Computed values

compound; space group; case; method; remark; result; measured
TiTe₂; -; sheet; AM05; -; average DOS within approximately ±0.2 eV of the Fermi level 0.482 states/eV per atom; -
LuSc₂Mn₃O₉; P6₃cm, no. 185; -; DFT (r2SCAN); -; net magnetization 0.00 μ_B/atom; -
open-framework Si (Si24); -; -; DFT (LDA); -; "VRH shear modulus G 46.22 GPa; Hill Young's modulus EH 116.7 GPa; E − E(diamond structure) 103.3 meV/atom; isotropic Poisson ratio (VRH) 0.263; empirical Vickers hardness estimate 6.980 GPa"; Si (Fd-3m): shear modulus = 64.1 GPa, Young's modulus = 162 GPa, Poisson's ratio = 0.223 (isotropic average of measured elastic constants), microindentation hardness = 1150 kgf/mm²
SrPd₂As₂; P4/nmm, no. 129; -; MS2; doubtful: it includes the strain energy of another functional's geometry; E_f -0.80 eV atom⁻¹; -
wurtzite MgO; P6₃mc, no. 186; -1.5% biaxial strain parallel to (11-20); MACE-MPA-0 (machine-learned potential); -; lowest zone-center optical phonon frequency (negative if imaginary) 180.4 1/cm; -
MgBeO2; P3m1; -; DFT (PBEsol); without LO-TO splitting; highest phonon wavenumber at q = 0 (without LO–TO splitting) 842 1/cm; -
SnSTe; P-3m1, no. 164; -; optB88-vdW; -; average DOS within approximately ±0.2 eV of the Fermi level 0.527 states/eV per atom; -
cinnabar (HgS); -; -2.25% biaxial strain parallel to (10-10); r2SCAN+D3(BJ); -; conduction-band effective mass 0.53 m_e; unstrained HgS (β, F-43m): electron mass = 0.028 m_e
cubic HfO₂; -; -; DFT (LDA); -; calculated smallest valence-to-conduction band gap at the same k-point 3.626 eV; HfO2 (phase not stated): smallest direct gap = 5.9 eV
CsRbYTlCl₆; F-43m, no. 216; -; DFT (PBEsol); -; E_f -1.97 eV atom⁻¹; -
GaAlAs2; R3m; -1.6% biaxial strain in the (0001) plane; MACE-MPA-0 (machine-learned potential); -; volume 23.0 Å3/atom; -
Al2AsSb; P3m1; -; PET-MAD-S 1.6 (machine-learned potential); -; "VRH shear modulus G 32.13 GPa; Hill Young's modulus EH 81.49 GPa; single-crystal elastic constant C11 103.0 GPa; single-crystal elastic constant C12 40.00 GPa; single-crystal elastic constant C13 28.62 GPa; single-crystal elastic constant C33 127.3 GPa"; -
CaCuSnO₄; I4mm, no. 107; -; SevenNet-l3i5 (machine-learned potential); -; E_f -1.54 eV atom⁻¹; -
CsRbSn₂Br₆; P4/mmm, no. 123; -; LAK; -; E_f -1.45 eV atom⁻¹; -
Co4InBi; P-6m2; at 3 GPa; DFT (PBEsol); -; net magnetization 0.56 μ_B/atom; -
B2 AuLi; -; -; DFT (LDA); doubtful; ⟨vF⟩ 9.154 10⁵ m/s; -
Ni₇Zn₃Ga₄; R3, no. 146; -; DFT (PBE); -; highest spin moment of any atom 0.000 μ_B; -
Ti₂Ge₂TeO; P4mm, no. 99; in the Zr₂Ge₂TeO lattice; DFT (r2SCAN); doubtful; average DOS within approximately ±0.2 eV of the Fermi level 0.229 states/eV per atom; -
ZrSe₃; P2₁/m, no. 11; +1.5% [100] uniaxial strain; r2SCAN+D3(BJ); -; volume 24.2 Å3/atom; unstrained ZrSe3 (P21/m): volume = 23.89 Å³/atom (diffraction)
hexagonal close-packed Sn; -; -; DFT (PBEsol); doubtful; ⟨vF⟩ 12.43 10⁵ m/s; -
Tl₂Co₂O₃; P4₃2₁2, no. 96; -; DFT (r2SCAN); -; net magnetization 0.00 μ_B/atom; -
ZrTiVSi₃; Amm2, no. 38; -; PET-OMat-S (machine-learned potential); -; E_f -0.54 eV atom⁻¹; -
ordered Cs₀.₅Rb₀.₅H; R-3m, no. 166; -; PET-MAD-S 1.6 (machine-learned potential); -; lowest zone-center optical phonon frequency (negative if imaginary) 51.46 1/cm; -
L10 FeNi; -; -3% [110] uniaxial strain; DFT (LDA); -; "average DOS within approximately ±0.2 eV of the Fermi level 0.819 states/eV per atom; ⟨vF⟩ 3.594 10⁵ m/s; spin polarization near the Fermi level -4.54 %; highest spin moment of any atom 2.286 μ_B; energy relative to the unstrained structure 4.630 meV/atom; σ_uniaxial (tensile > 0) -4.469 GPa"; unstrained FeNi (alloy, Fm-3m): ordered moment = 2.6 μB (for Fe, neutron diffuse scattering)